Computed values

rev-vdW-DF2 predicts that ordered W0.5Mo0.5Te2 (space group P-6m2, #187) (remark: doubtful) has a direction-averaged hole mass mh (harmonic mean) of 1.442 m0.
PBEsol gives Tl2SnSe3 (space group P-1) a unit-cell parameter a of 6.453 Å, a cell length b of 7.136 Å, a length of lattice vector c of 7.952 Å, a D_calc of 7.271 g/cc and a mean nearest-neighbour distance of 2.729 Å. In the lab, Tl2SnSe3 (orthorhombic, Pnma) shows a density of 7.2 g/cm³ (calculated from lattice parameters, X-ray).
r2SCAN gives AgGa (space group Pm-3m, #221) (remark: doubtful) a mean Fermi velocity ⟨vF⟩ of 11.88 10⁵ m/s.
PBE gives ZrVC2 (space group P4/mmm) (+3% biaxial strain in the (001) plane) a volume of 11.7 Å³/atom.
revPBE predicts that NiSi3P4 (space group I-42m, #121) (uniaxially strained by +3% along [110]) (remark: doubtful: the gap is so narrow that the bands may be crossed or inverted) has a calculated bandgap energy of 0.12 eV.
PBE gives ordered Sn0.5Si0.5O2 (space group C222_1, #20) (at the lattice parameters of GeSiO4) a bulk elastic modulus of 20 GPa.
PBEsol predicts that CuInW2O8 (space group C2/c, #15) ([001]–[010] shear strain: +4.5%) has a calculated minimum direct energy gap of 0.686 eV.
PBEsol gives ordered Mg0.25Zn0.75O (space group Pmm2, #25) (remark: doubtful) a direction-averaged hole mass mh (harmonic mean) of 0.601 m0.
MACE-MPA-0 (machine-learned potential) predicts that Ge5Si (space group P3m1, #156) (under biaxial strain of +2.25% in the (11-20) plane, other dimensions fixed) has a lowest zone-center optical phonon frequency (negative if imaginary) of 63.30 1/cm.
LDA predicts that ordered Sn0.75Si0.25 (space group P-4m2, #115) has a volume of 29.8 Å³/atom.
PBEsol gives Au3In3Sb2 (space group Pmm2, #25) (remark: doubtful: it includes the strain energy of another functional's geometry) a heat of formation of -0.03 eV per atom.
HSE06@PBE predicts that rhombohedral BiAlO3 ((0001) biaxial strain, ε = -1%) has a calculated minimum direct energy gap of 4.064 eV.
r2SCAN+rVV10 predicts that L10 FePd (space group P4/mmm) (spins alternating (100) planes) has a near-Fermi-level density of states (DOS, window half-width ≈ 0.4 eV) of 0.787 states/eV per atom and a largest atomic spin magnetic moment of 3.238 μ_B. When FePd (P4/mmm) is measured, the ordered moment is 3.01 μB (for Fe, extrapolated from room temperature to 0 K, by neutron diffraction).
PBE gives ordered Ge1.5Si1.5N4 (space group Cc, #9) a volume of 11.7 Å³/atom.
PBE predicts that Ba2CaTeO6 (space group I4/m, #87) has a lowest zone-center optical phonon frequency (negative if imaginary) of 18.16 1/cm, an average ε∞ of 3.943, a directionally averaged long-wavelength refractive index of 1.986 and a signed birefringence (nε − nω) of 0.008.
PBE predicts that Ba2TiSnO6 (space group P4/mmm, #123) has a volume of 13.9 Å³/atom.
PBE predicts that Dy2Co3Ga9 (space group Cmcm, #63) has a volume of 15.8 Å³/atom.
r2SCAN predicts that ReSeTe (space group P-3m1, #164) has a near-Fermi-level density of states (DOS, window half-width ≈ 0.2 eV) of 0.746 states/eV per atom.
PBE gives MnFe2Ni9 (space group Cmmm, #65) ((100) biaxial strain, ε = +1.5%) a magnetization M of 1.22 μB per atom.
MACE-MPA-0 (machine-learned potential) predicts that Y2TeO6 (space group R-3) has a lowest zone-center optical phonon frequency (negative if imaginary) of 120.3 1/cm.
PBEsol predicts that In2PAs (space group Cm) (-0.8% biaxial strain in the (001) plane) has a unit-cell parameter a of 21.80 Å, a cell length b of 4.200 Å, a length of lattice vector c of 7.351 Å, a D_calc of 5.258 g/cc, a mean nearest-neighbour distance of 2.559 Å and a d_min(As–first shell) of 2.597 Å.
PBEsol gives PtAu (space group R-3m, #166) a D_calc of 20.23 g/cc, a mean nearest-neighbour distance of 2.818 Å, a unit-cell parameter a of 2.818 Å and a mean distance d_avg of the 12 nearest atoms from the Au site of 2.834 Å.
r2SCAN gives a two-dimensional structure of InGe2SbS5 (under an in-plane biaxial strain of +1.2%) a conduction-band effective mass of 0.30 m0.
PET-OMAD-S (machine-learned potential) gives Ta2O5 (space group Pmmn, #59) ((001) biaxial strain, ε = +1%) a volume of 14.0 Å³/atom. When unstrained Ta2O5 (Pmmm) is measured, the volume is 12.73 Å³/atom (diffraction).
r2SCAN+D3(BJ) gives TaPtS4 (space group P2/m, #10) (at p = 1 GPa) a unit-cell parameter a of 5.547 Å, a cell length b of 3.499 Å, a length of lattice vector c of 5.981 Å, a D_calc of 7.213 g/cc, a mean nearest-neighbour distance of 2.418 Å and a d_min(Ta–first shell) of 2.427 Å.
rev-vdW-DF2 predicts that V2WMoTe8 (space group Pmm2, #25) ((010) biaxial strain, ε = +0.75%) has a volume of 25.2 Å³/atom.
PET-MAD-S 1.6 (machine-learned potential) gives Na3Li2F5 (space group R-3m) (+4.5% uniaxial strain along [0001], other dimensions held) a strain energy of 7.274 meV atom⁻¹ and a stress along the uniaxial loading direction (positive for tension) of 4.833 GPa.
PBE predicts that NbP (space group Fm-3m, #225) has a heat of formation of -0.65 eV per atom.
HSE06@PBE predicts that In2S3 (space group Cc, #9) has a calculated minimum direct energy gap of 2.522 eV. Experimentally, In2S3 (β, tetragonal, spinel type, I41/amd) has a smallest direct gap of 2.03 eV.
PBEsol gives Sr2MnNiO6 (space group P4/mmm, #123) a heat of formation of -1.99 eV per atom.
r2SCAN+rVV10 gives ZrSiO4 (space group I-4m2) an elastic Debye temperature θD of 560.7 K. As measured, ZrSiO4 (zircon, I41/amd) has a Debye temperature of 725 K (from elastic constants).
WC gives hcp Cu ((11-20) biaxial strain, ε = +2%) a near-Fermi-level density of states (DOS, window half-width ≈ 0.2 eV) of 0.325 states/eV per atom and a mean Fermi velocity ⟨vF⟩ of 9.700 10⁵ m/s.